At the PBEsol level, O-site N (next to 2 U) in K4BaU3O12 in Im-3m, #229 (1 in 24) (remark: doubtful: the run may have ended in a false, metastable or unconverged electronic or spin state) shows a computed maximum gap around the Fermi energy of 1.418 eV and a computed highest occupied to lowest unoccupied eigenvalue gap of 0.000 eV.
According to RS-DDH, AgCd2AlS4 in I-42m, #121 has a computed maximum gap around the Fermi energy of 2.726 eV and a computed highest occupied to lowest unoccupied eigenvalue gap of 2.726 eV.
According to HSE06, neutral antisite Cd on the Sr sublattice in Sr2CdO3 in Immm, #71 (30-atom cell) has a computed maximum gap around the Fermi energy of 2.934 eV and a computed highest occupied to lowest unoccupied eigenvalue gap of 2.934 eV.
According to PBEsol, inverse spinel magnesium indium oxide in Imma, #74 has a computed maximum gap around the Fermi energy of 1.390 eV and a computed highest occupied to lowest unoccupied eigenvalue gap of 1.390 eV.
At the evGW@r2SCAN level, a neutral missing S atom (next to 1 Cd and 3 Zn) in ordered Cd0.375Zn0.625S0.25Te0.75 in Cm, #8 (32-atom cell) shows a computed maximum gap around the Fermi energy of 1.775 eV and a computed highest occupied to lowest unoccupied eigenvalue gap of 1.775 eV.
At the GW (G0W0 from r2SCAN) level, neutral antisite Te on the S sublattice (site 1 of 2) in Ge7S2Se4Te in Cm, #8 (42-atom cell) (remark: doubtful) shows a computed maximum gap around the Fermi energy of 0.214 eV and a computed highest occupied to lowest unoccupied eigenvalue gap of 0.214 eV.
According to r2SCAN, barium manganese fluoride in Cmc21, #36 (remark: not the ground state; doubtful: two programs disagree under PBEsol) has a computed maximum gap around the Fermi energy of 2.612 eV and a computed highest occupied to lowest unoccupied eigenvalue gap of 2.612 eV.
At the LDA level, a neutral missing Ba atom (site 1 of 2) in barium nitride hydride in R3m, #160 (28-atom cell) shows a computed maximum gap around the Fermi energy of 1.569 eV and a computed highest occupied to lowest unoccupied eigenvalue gap of 0.000 eV.
According to HSE06, La substituting for Y in Y3InO6 in R-3 (1 in 12) has a computed maximum gap around the Fermi energy of 5.158 eV and a computed highest occupied to lowest unoccupied eigenvalue gap of 5.158 eV. In the lab, Y1.5In0.5O3 (alloy, Ia-3) shows a band gap of 4.7 eV (film, UV-vis transmission).
According to RS-DDH, a neutral missing Te atom in K2BeGeTe4 in I-4, #82 (32-atom cell) has a computed maximum gap around the Fermi energy of 1.795 eV and a computed highest occupied to lowest unoccupied eigenvalue gap of 1.795 eV.
According to LDA, CaAl2O4 in P21/m has a computed maximum gap around the Fermi energy of 5.040 eV and a computed highest occupied to lowest unoccupied eigenvalue gap of 5.040 eV.
According to RS-DDH, P-site Sn in lithium zinc phosphate in I-4, #82 (1 in 5) (remark: doubtful: the run may have ended in a false, metastable or unconverged electronic or spin state) has a computed maximum gap around the Fermi energy of 4.473 eV and a computed highest occupied to lowest unoccupied eigenvalue gap of 0.000 eV.
At the PBEsol level, La3NbO7 in C2221, #20 shows a computed maximum gap around the Fermi energy of 3.038 eV and a computed highest occupied to lowest unoccupied eigenvalue gap of 3.038 eV. Experimentally, La3NbO7 (phase not stated) has a band gap of 3.9 eV (powder).
According to HSE06, a neutral missing O atom (site 3 of 3) in a sheet of MnTeMoO6 (36-atom cell) has a computed maximum gap around the Fermi energy of 2.158 eV, a computed highest occupied to lowest unoccupied eigenvalue gap of 2.158 eV, a M_tot per cell of 20 Bohr magnetons and a maximum spin magnetic moment on a single atom of 4.433 Bohr magnetons.
According to HSE12, β′-MoO3 in P21/c has a computed maximum gap around the Fermi energy of 3.209 eV and a computed highest occupied to lowest unoccupied eigenvalue gap of 3.209 eV. Experiment gives MoO3 (Pnma) a band gap of 2.9 eV (crystalline).
At the B1WC level, As-site Nb (3-fold site) in arsenic selenide in C2/m, #12 (1 in 12) (remark: doubtful: the run may have ended in a false, metastable or unconverged electronic or spin state) shows a computed maximum gap around the Fermi energy of 0.714 eV, a M_tot per cell of 0.000 Bohr magnetons and a maximum spin magnetic moment on a single atom of 0.001 Bohr magnetons. In the lab, undoped As2Se3 (amorphous) shows an optical gap of 1.76 eV (300 K, liquid quenched).